Simulation summary

r2SCAN gives ScMnP (P4/nmm) a ΔHf of -1.07 eV per atom.
r2SCAN+rVV10 gives Cu2HfTe4 (R-3m) a ΔHf of -0.41 eV per atom.
r2SCAN gives ZrAuGa (P-6m2) a ΔHf of -0.68 eV per atom.
PBEsol predicts that TaNbC2 (P63/mmc) has a ΔHf of -0.67 eV per atom.
r2SCAN predicts that Li5Mo7Si4N18 (P3m1) has a ΔHf of -0.84 eV per atom.
r2SCAN gives CsPr5Ru9Ir3Si10Sb2 (Pmm2) a ΔHf of -0.88 eV per atom.
r2SCAN gives Ba2Sr4Al3Sb3O18 (I4/mmm) a ΔHf of -2.76 eV per atom.
r2SCAN+rVV10 gives Ag2MnSiO4 (Pmn21) a ΔHf of -1.68 eV per atom.
PBEsol predicts that ScGaW3O12 (P213) has a ΔHf of -2.34 eV per atom.
HSE06 predicts that Bi4GaGe4O14(AsO4) (Pm) has a ΔHf of -1.50 eV per atom.
r2SCAN+rVV10 predicts that RaHfTe3 (Pnma) has a ΔHf of -1.34 eV per atom.
r2SCANh gives Zn15PdSn8O32 (C2/m) a ΔHf of -1.67 eV per atom.
HSE06 gives Mg7CdO8 (P4/mmm) a ΔHf of -2.51 eV per atom.
r2SCAN+D4 gives Ga2SbS2 (P-3) a ΔHf of -0.60 eV per atom.
r2SCAN+rVV10 gives Co3CuGa4 (R3) a ΔHf of -0.13 eV per atom.
r2SCAN predicts that Sr2Pt(OH)2S2 (P21/c) has a ΔHf of -1.70 eV per atom.
r2SCAN gives NaMn3O7 (R-3) a ΔHf of -1.87 eV per atom.
When Bi2Ge2Te5 (P-3m1) is measured, the formation enthalpy is -210 kJ/mol (powder, 298 K, EMF of concentration cells). rev-vdW-DF2 gives trigonal Bi2Ge2Te5 a ΔHf of -0.16 eV per atom.
r2SCAN+rVV10 gives In14NbTe14 (P-1) a ΔHf of -0.33 eV per atom.
r2SCAN+rVV10 predicts that Ba24YTh6PaS56 (Amm2) has a ΔHf of -2.03 eV per atom.
r2SCAN gives Th2CoSi3 (P6/mmm) a ΔHf of -0.79 eV per atom.
PBEsol predicts that scandium monotelluride (ScTe) (P4/nmm) has a ΔHf of -1.19 eV per atom.
r2SCAN gives Co2Ir5Zn (P-6m2) a ΔHf of -0.01 eV per atom.
r2SCAN gives Ba4O(O2)3 (C2/m) a ΔHf of -2.20 eV per atom.
r2SCAN gives CaHfN2 (I41/amd) a ΔHf of -1.72 eV per atom.
r2SCAN+U predicts that CuMn3O7 (P-1) has a ΔHf of -1.62 eV per atom.
r2SCAN+rVV10 gives GdAg14Cd6InSn6Te14Se14 (P1) a ΔHf of -0.34 eV per atom.
In the lab, V2O5 (Pmmn) shows a formation enthalpy of -2.296 eV/atom (orthorhombic, 298 K). r2SCAN+U+rVV10 gives alpha-V2O5 (Pmmn) a ΔHf of -2.26 eV per atom.
r2SCAN predicts that InGaAsP (R3m) has a ΔHf of -0.41 eV per atom.
r2SCAN+rVV10 predicts that Ca2SeS (P63/mmc) has a ΔHf of -2.37 eV per atom.
r2SCAN gives La4N3F (R-3m) a ΔHf of -1.93 eV per atom.
r2SCAN predicts that Ca4O2(CO4) (P-3) has a ΔHf of -2.54 eV per atom.